Simulation summary

HSE06@PBE run on Si3GeSn2 (100) surface (Imm2, #44), 8.2 Å film, hydrogen-capped finished: calculated bandgap = 1.51 eV
r²SCAN+SOC run on Rh-Pt compound RhPt (P4/mmm, #123) finished: calculated bandgap = 0.00 eV
revPBE+D3 run on BiSbSeTe2 (R3m, #160), 2D slab, 1 layer finished: calculated bandgap = 0.93 eV
mBJ run on indium gallium aluminum nitride InGaAl2N4 (P1, #1) finished: calculated bandgap = 2.85 eV
PBE+D3(BJ) run on SiC3 (11-20) surface (R3m, #160), 7.1 Å film finished: calculated bandgap = 0.00 eV
DFT (LDA) run on Mg3ZnO4 (P3m1), (11-20) surface, 4.8 Å film finished: calculated bandgap = 2.32 eV
HSE06@PBE run on monoclinic InGaO3 (C2/m, #12) finished: calculated bandgap = 3.37 eV [measured: band gap 3.3 eV (β-Ga2O3 type, approximate)]
DFT-HSE06 run on 3R-WS2 (R3m), sheet, 2 layers finished: calculated bandgap = 1.98 eV [measured: WS2 (R3m): band gap 2.56 eV (film, 1 layer, UPS and inverse photoemission)]
PBEsol+D3 run on rutile SnO2 (P42/mnm) finished: calculated bandgap = 0.97 eV [measured: band gap 3.6 eV (tetragonal)]
DFT-PBEsol run on HfTiO4 (Pmn21), (100) surface, 7.8 Å film finished: calculated bandgap = 3.97 eV [measured: HfTiO4 (orthorhombic, Pbcn): optical gap 3.42 eV (film, annealed, indirect allowed transition, XPS Hf:Ti 0.38:0.62, optical absorption)]
DFT-PBE run on Ga3AlP3As (010) surface (Cm, #8), 9.8 Å film finished: calculated bandgap = 1.00 eV
PBE+D4 run on Sr-La compound SrLa, slab model of the (11-20) surface, about 12 Å thick, with Ba for the outermost Sr finished: calculated bandgap = 0.00 eV
DFT-PBEsol run on CuInSSe (11-20) surface (P3m1, #156), 8.0 Å film finished: calculated bandgap = 0.56 eV [measured: bulk CuInSSe (alloy, I-42d): band gap 1.2 eV]
PBE+D3(BJ) run on ordered SnS1.5Se0.5 (Cm, #8), 2D slab, 2 layers finished: calculated bandgap = 1.00 eV
HSE06@PBE run on Ba2OS (11-20) surface (P3m1, #156), 4.6 Å film finished: calculated bandgap = 3.04 eV
PW91 run on ordered ZnS0.8Se0.2 (11-20) surface (R3m, #160), 5.8 Å film finished: calculated bandgap = 2.62 eV
DFT-PBE run on Pb, slab model of the (0001) surface, about 12 Å thick, with Ge for the outermost Pb finished: calculated bandgap = 0.00 eV
r²SCAN+rVV10 run on In2GaSeS3 (P3m1, #156), 2D slab, 1 layer finished: calculated bandgap = 0.00 eV
PBE0@PBE run on Ge2CO2 (I-4m2), sheet, 5 layers finished: calculated bandgap = 3.63 eV
HSE06@PBE run on ordered Ga0.5Al0.5Sb (R3m, #160) finished: calculated bandgap = 0.95 eV
PBEsol+D3 run on tetragonal AgInS2 (110) surface, 6.2 Å film finished: calculated bandgap = 1.62 eV [measured: bulk AgInS2 (chalcopyrite, I-42d): band gap 1.9 eV (direct, at unspecified low temperature, electroreflectance)]
DFT-PBE run on manganese iron germanide MnFeGe2 (P2_1, #4) finished: calculated bandgap = 0.00 eV
AM05 run on Hf3C2N (001) surface (I4/mmm, #139), 20.6 Å film finished: calculated bandgap = 0.00 eV
HSE06@PBE run on 2H-MoTe2 (P63/mmc) finished: calculated bandgap = 1.06 eV [measured: band gap 0.86 eV (2H, 300 K, near-infrared transmission in diamond anvil cell)]